Mn2PtPd5 in P4/mmm, +1.6% biaxial strain in the (110) plane
functional: PBEsol
a: 3.856 angstrom
c-axis lattice parameter: 7.845 angstrom
crystallographic density D_x: 11.92 g/cm³
average nearest-neighbor distance: 2.688 angstrom
shortest Pt–neighbor distance in the first coordination shell: 2.688 angstrom
longest Pt bond length in the first coordination shell: 2.765 angstrom

Mo2 N4 Nb1 Zr1 in P2/m, #10, +0.75% biaxial strain in the (001) plane
functional: PBEsol
a: 5.062 angstrom
lattice constant b: 2.920 angstrom
c-axis lattice parameter: 5.746 angstrom
crystallographic density D_x: 8.448 g/cm³
average nearest-neighbor distance: 2.188 angstrom
shortest N–neighbor distance in the first coordination shell: 2.157 angstrom

RbAu in Pm-3m
functional: PBEsol
a: 4.038 angstrom
crystallographic density D_x: 7.122 g/cm³
average nearest-neighbor distance: 3.497 angstrom
experimental value: a = 4.105 Å (CsCl type), density = 6.78 g/cm³ (CsCl type)

Ag3VIrO5 in P1
functional: PBE+U
a: 5.551 angstrom
lattice constant b: 7.306 angstrom
c-axis lattice parameter: 7.885 angstrom

Fe1 Mn1 Pt6 in P4/mmm, #123
functional: PBE
a: 3.916 angstrom
c-axis lattice parameter: 7.847 angstrom
crystallographic density D_x: 17.68 g/cm³
average nearest-neighbor distance: 2.759 angstrom

C1 Cr1 Te1 in Pmn21, #31, +1% biaxial strain in the (010) plane
functional: PBE
a: 3.427 angstrom
lattice constant b: 4.664 angstrom
c-axis lattice parameter: 5.847 angstrom
crystallographic density D_x: 6.809 g/cm³
average nearest-neighbor distance: 2.102 angstrom
shortest C–neighbor distance in the first coordination shell: 2.062 angstrom

orthorhombic barium metaplumbate, -1% uniaxial strain along [100]
functional: r2SCAN
a: 5.993 angstrom
lattice constant b: 8.564 angstrom
c-axis lattice parameter: 6.147 angstrom
crystallographic density D_x: 8.265 g/cm³
average nearest-neighbor distance: 2.276 angstrom
shortest O–neighbor distance in the first coordination shell: 2.170 angstrom
experimental value: BaPbO3 (Imma): a = 6.007, b = 8.476, c = 6.063 Å (diffraction, on the paper's own axes); unstrained BaPbO3 (perovskite, Pm-3m): density = 8.3 g/cm³

Sr2Cu2SiGe in Pmm2, +2% biaxial strain in the (001) plane
functional: PBEsol
a: 4.193 angstrom
lattice constant b: 4.699 angstrom
c-axis lattice parameter: 6.991 angstrom
crystallographic density D_x: 4.859 g/cm³
average nearest-neighbor distance: 2.655 angstrom
shortest Sr–neighbor distance in the first coordination shell: 3.247 angstrom

Ti2InC in P63/mmc, +0.75% biaxial strain in the (11-20) plane
functional: PBEsol
a: 3.123 angstrom
c-axis lattice parameter: 14.13 angstrom
crystallographic density D_x: 6.223 g/cm³
average nearest-neighbor distance: 2.336 angstrom
shortest C–neighbor distance in the first coordination shell: 2.108 angstrom
longest C bond length in the first coordination shell: 2.119 angstrom
experimental value: unstrained Ti2InC (MAX phase, P63/mmc): a = 3.13, c = 14.06 Å; unstrained Ti2InC (P63/mmc): density = 6.2 g/cm³ (theoretical density from lattice parameters)

Cr3 N4 Ta3 W2 in P4mm, #99, -1.2% biaxial strain in the (001) plane
functional: PBE
a: 2.990 angstrom
c-axis lattice parameter: 15.14 angstrom
crystallographic density D_x: 13.78 g/cm³
average nearest-neighbor distance: 2.114 angstrom
shortest Ta–neighbor distance in the first coordination shell: 2.141 angstrom
longest Ta bond length in the first coordination shell: 2.335 angstrom

Cs2SnGeI6 in P4/m, -3% uniaxial strain along [001]
functional: PBE
a: 8.669 angstrom
c-axis lattice parameter: 6.059 angstrom
crystallographic density D_x: 4.444 g/cm³
average nearest-neighbor distance: 3.226 angstrom
shortest Ge–neighbor distance in the first coordination shell: 3.008 angstrom
longest Ge bond length in the first coordination shell: 3.029 angstrom

Sc2O3 (scandium oxide) in R3m, #160, -0.5% uniaxial strain along [1-100]
functional: PBEsol
a: 3.376 angstrom
c-axis lattice parameter: 18.25 angstrom
crystallographic density D_x: 3.799 g/cm³
average nearest-neighbor distance: 2.039 angstrom
shortest Sc–neighbor distance in the first coordination shell: 1.963 angstrom
longest Sc bond length in the first coordination shell: 2.243 angstrom
experimental value: unstrained Sc2O3 (body-centred cubic, Ia-3): density = 3.864 g/cm³